DFT results

ordered Si0.25Ge0.75O2 in P-4, #81, -2.4% biaxial strain in the (001) plane
functional: rigid-ion Morse (force field)
lowest zone-center optical phonon frequency (negative if imaginary): -29.40 1/cm

Rh3Ga in P63/mmc
functional: DFT-HSE06
V/N: 14 A^3/atom

CdIn2SiN4 in I-42m, #121
functional: DFT-r2SCAN
calculated minimum direct band gap: 1.225 eV

SnZrI6 in R-3, #148
functional: DFT-r2SCAN
highest zone-center phonon frequency of the computed cell: 159.1 1/cm

MoSi2 in Cmcm, #63
functional: r2SCAN-L
calculated E_gap: 0.0 eV

Nb4WC2N3 in P-6m2, #187
functional: MACE-MPA-0 (machine-learned potential)
formation enthalpy: -0.7 eV per atom

Hf6Nb2VIn3 in Cmmm, #65
functional: PBEsol+SOC
remark: doubtful
maximum site-projected spin moment: 0.965 μB

Ti2GaP in Cmcm
functional: DFT-PBEsol
density of states N(E) averaged over approximately EF ± 0.2 eV: 0.542 states/eV per atom
isotropic shear modulus μ (Hill approximation): 61.88 GPa
VRH-averaged elastic modulus E: 160.7 GPa
Poisson's ratio νH in the Hill approximation: 0.298
longitudinal sound velocity vl (polycrystalline): 6.404 km/s
isotropic aggregate VS: 3.434 km/s

Ru5Pb3 in Cmmm
functional: PET-OMat-S (machine-learned potential)
formation enthalpy: 0.6 eV per atom

In2AlBN4 in Amm2, #38
functional: DFT (LDA)
formation enthalpy: -0.6 eV per atom

AgCaScF6 in P3, #143
functional: DFT-HSE06
elastic stiffness coefficient c33: 154.4 GPa
elastic stiffness coefficient c44: 44.52 GPa
Poisson's ratio νH in the Hill approximation: 0.329
longitudinal sound velocity vl (polycrystalline): 5.539 km/s
isotropic aggregate VS: 2.796 km/s
ΘD (elastic): 408.6 K

ordered Cd0.5Hg0.25Zn0.25S in R3m, #160
functional: HLE17
mh* (harmonic average over directions): 0.491 m₀

Mo6CuAg in Pm-3
functional: r2SCAN+D3(BJ)-ATM
formation enthalpy: 0.3 eV per atom

InLa2 in I4/mmm
functional: DFT-r2SCAN
formation enthalpy: -0.4 eV per atom

PdSn2 in Fm-3m, #225
functional: DFT-PBEsol
formation enthalpy: -0.4 eV per atom
lab value: PdSn2 (I41/acd): formation enthalpy = -150 kJ/mol, or -0.518 eV per atom (at 300 K, by direct drop calorimetry)

Li5TaO5 in C2/m, #12
functional: vdW-DF2
V/N: 10 A^3/atom

CuGa3As2Se2 in P-4m2, #115
functional: DFT-HSE06
lowest zone-center optical phonon frequency (negative if imaginary): 58.98 1/cm

ordered AlP0.5Sb0.5 in R3m, #160, at 4 GPa
functional: DFT-PBEsol
remark: doubtful: the gap is so narrow that the bands may be crossed or inverted
calculated E_gap: 0.1 eV

WPtRu in P4/nmm, #129
functional: DFT-r2SCAN
density of states N(E) averaged over approximately EF ± 0.2 eV: 0.551 states/eV per atom

Nb2Ag in I4/mmm
functional: LAK
density of states N(E) averaged over approximately EF ± 0.2 eV: 0.618 states/eV per atom

In3Ga4As7 in R3m, #160
functional: DFT-r2SCAN
V/N: 25 A^3/atom

CaZn3SeTe3 in R3m, #160, +1.6% biaxial strain in the (0001) plane
functional: DFT-r2SCAN
lowest zone-center optical phonon frequency (negative if imaginary): 23.05 1/cm
ε∞ (isotropic average): 6.572
n_avg (long-wavelength limit, mean over directions): 2.564

CrRu2Pb in R-3m, #166
functional: DFT-PBEsol
isotropic aggregate VS: 2.743 km/s
ΘD (elastic): 368.4 K

In2Ga4P3As3 in P3m1, #156
functional: DFT-HSE06
calculated E_gap: 0.9 eV